Calculated properties

Calculations on InGaAlP$_{3}$ [No. 156] with PBE (remark: doubtful) yield a total (electronic + ionic) dielectric constant of 12.7. With PBE, we obtain for ordered Ga$_{0.25}$Al$_{0.75}$N [No. 215] (-1% biaxial strain in the (001) plane) a total (electronic + ionic) dielectric constant of 9.0. Calculations on KAuO$_{2}$ [No. 63] (on the lattice of KCuO2) with PBEsol yield a total (electronic + ionic) dielectric constant of 5.3. With PBE, we obtain for ordered MgSn$_{0.5}$Si$_{0.5}$O$_{3}$ [No. 146] (+1.5% biaxial strain in the (0001) plane) a total (electronic + ionic) dielectric constant of 11.9. In experiments on CsCl (Pm-3m) at ambient pressure, the static permittivity is 7.2. Calculations on alpha-CsCl (at 0.5 GPa) with PBEsol yield a total (electronic + ionic) dielectric constant of 7.8. In the lab, unstrained CaF2 (fluorite, Fm-3m) shows a static permittivity of 6.7 (at 640 kHz). With LDA, we obtain for CaF$_{2}$ [No. 136] (+3.6% biaxial strain in the (001) plane) a total (electronic + ionic) dielectric constant of 6.2. Calculations on LaCuOS [No. 129] (-2% biaxial strain in the (001) plane) with PBEsol yield a total (electronic + ionic) dielectric constant of 19.2. Calculations on Al4As3Sb [Cm] with PBEsol (remark: doubtful) yield a total (electronic + ionic) dielectric constant of 12.2. With PBE+D3(BJ), we obtain for ordered W$_{0.5}$Mo$_{0.5}$S$_{0.75}$Se$_{1.25}$ [No. 156] (at 4 GPa) a total (electronic + ionic) dielectric constant of 14.6. With PBEsol, we obtain for ordered Ga$_{0.5}$Al$_{0.5}$N [No. 156] a total (electronic + ionic) dielectric constant of 9.5. Calculations on KLiSe [No. 129] (-0.8% uniaxial strain along [100]) with PBE+D4 yield a total (electronic + ionic) dielectric constant of 8.2. With PBEsol, we obtain for ordered ZnS$_{0.5}$Se$_{0.5}$ [No. 160] (+1.6% uniaxial strain along [0001], other dimensions held) a total (electronic + ionic) dielectric constant of 10.0. Experiment gives KO3Br (R3m) a static permittivity of 7.3 (298 K, at 2 MHz). Calculations on KO$_{3}$Br [No. 160] with PBEsol yield a total (electronic + ionic) dielectric constant of 7.0. With r2SCAN, we obtain for Cs$_{3}$NbO$_{8}$ [No. 121] a total (electronic + ionic) dielectric constant of 8.2. Calculations on B$_{6}$P [No. 166] (+1% uniaxial strain along [0001], other dimensions held) with PBE yield a total (electronic + ionic) dielectric constant of 7.8. Calculations on CuBS2 [I-42d] (+1.2% biaxial strain in the (001) plane) with PBEsol yield a total (electronic + ionic) dielectric constant of 9.7. Calculations on defect chalcopyrite HgAl$_{2}$Se$_{4}$ (-3% biaxial strain in the (110) plane) with PBEsol (remark: doubtful) yield a total (electronic + ionic) dielectric constant of 11.6. With PBEsol, we obtain for Sr$_{2}$BN$_{2}$Br [No. 166] (-3% biaxial strain in the (0001) plane, other dimensions held) a total (electronic + ionic) dielectric constant of 7.2. In experiments on unstrained SiO2 (amorphous, vitreous silica), the static permittivity is 3.8 (293 K). Calculations on beta-cristobalite SiO2 [I-42d] (-0.5% biaxial strain in the (001) plane) with PBE yield a total (electronic + ionic) dielectric constant of 3.9. Calculations on LiGaAsCl [No. 24] (at 6 GPa) with PBE (remark: doubtful) yield a total (electronic + ionic) dielectric constant of 12.1. Calculations on chromatite (CaCrO$_{4}$) with PBEsol yield a total (electronic + ionic) dielectric constant of 8.5. With r2SCAN, we obtain for TiSi$_{2}$O$_{6}$ [No. 5] (+2% biaxial strain in the (100) plane) a total (electronic + ionic) dielectric constant of 5.3. Measurements on unstrained AlN (P63mc) find a static permittivity of 8.9 (at 1 GHz). Calculations on AlN (+2% biaxial strain in the (0001) plane) with r²SCAN+D4 yield a total (electronic + ionic) dielectric constant of 8.5. Calculations on BaNaAgSnSe4 [C2] (at 1 GPa) with r²SCAN+D3(BJ) yield a total (electronic + ionic) dielectric constant of 11.6. With PBEsol, we obtain for ZnSiO$_{3}$ [No. 62] a total (electronic + ionic) dielectric constant of 19.6. Measurements on YAlO3 (Pnma) find a static permittivity of 16 (298 K). With PBEsol, we obtain for YAlO$_{3}$ [No. 167] a total (electronic + ionic) dielectric constant of 56.5. Calculations on K$_{2}$TiF$_{6}$ [No. 164] (+4.5% shear strain between [11-20] and [1-100]) with r2SCAN yield a total (electronic + ionic) dielectric constant of 7.8. In experiments on unstrained AlSb (zincblende, F-43m), the static permittivity is 11. With PBEsol, we obtain for wurtzite AlSb [No. 186] (+1% biaxial strain in the (11-20) plane, other dimensions held) (remark: doubtful) a total (electronic + ionic) dielectric constant of 13.2. Calculations on Ba$_{2}$TiSnO$_{6}$ [No. 225] with PBEsol yield a total (electronic + ionic) dielectric constant of 31.0. Calculations on ScTlS$_{2}$ [No. 194] (+2% biaxial strain in the (10-10) plane, other dimensions held) with PBEsol yield a total (electronic + ionic) dielectric constant of 35.1. Calculations on gamma-HAlO$_{2}$ [No. 36] with PBE+D3(BJ) yield a total (electronic + ionic) dielectric constant of 7.7. Experiment gives unstrained SiC (phase not stated) a static permittivity of 10 (300 K). Calculations on SiC [No. 156] (+1.2% biaxial strain in the (10-10) plane) with PBEsol yield a total (electronic + ionic) dielectric constant of 10.7.